Simulation summary

Calculations on CsLuTe2 (R-3m) with WC yield a harmonic average of the effective mass of holes over crystal directions of 0.300 m_0. Calculations on CsIO3 (cesium iodate) (R3m) with PBEsol yield a theoretical minimum vertical band gap of 2.765 eV. In experiments on CsIO3 (R3m), the band gap is 4.2 eV (powder). With PET-OMat-S (machine-learned potential), we obtain for SrCa3S4 (P4/mmm) a bulk modulus of 55 GPa. Calculations on Ca3SiO (Imma) with MACE-MPA-0 (machine-learned potential) yield a ΔEf of -1.54 eV atom⁻¹. Calculations on CaIrGaSi (R3m) (on the lattice of CaIrGaAl) with LDA yield a DOS within ~0.2 eV of EF of 0.472 states/eV per atom and a ⟨vF⟩ of 5.961 10⁵ m/s. With LDA, we obtain for Rh2CdZn3 (Cmmm) a ΔEf of -0.28 eV atom⁻¹. With PET-OMAD-S (machine-learned potential), we obtain for CuTl3Sb2Te2 (P-4m2) a bulk modulus of 41 GPa. With rev-vdW-DF2, we obtain for NiCu3Ag2 (P-3m1) a DOS within ~0.2 eV of EF of 0.463 states/eV per atom.